* K2TaNbO6 [Imm2], -1% biaxial strain in the (010) plane: N12 (remark: doubtful: the cell's symmetry or starting geometry may have kept it from a lower structure) computed direct gap Eg,dir 1.833 eV
* LaBiO₂Te [I4mm]: SCAN+rVV10 computed direct gap Eg,dir 1.408 eV
* ordered In₀.₅Al₀.₅As₀.₇₅P₀.₂₅ [R3m]: HSE06 computed direct gap Eg,dir 1.482 eV
* SiF₄ [I4̄3m], under an applied pressure of 8 GPa: LDA (VWN) computed direct gap Eg,dir 8.659 eV
* ordered CsMgP₀.₅As₀.₅ [P4mm]: LAK computed direct gap Eg,dir 1.662 eV
* InGa4P5 [R3m], +1% uniaxial strain along [0001]: HISS computed direct gap Eg,dir 2.373 eV
* high-pressure δ-V₂O₅, shear strain of +4.5% between the [001] and [010] directions: HSE06 computed direct gap Eg,dir 2.848 eV; vs lab value: unstrained V2O5 (Pmmn): smallest direct gap = 2.3 eV (powder, diffuse reflectance)
* K₃F₂Br [Immm], +4.5% strain along [100], no Poisson relaxation: r2SCAN computed direct gap Eg,dir 5.199 eV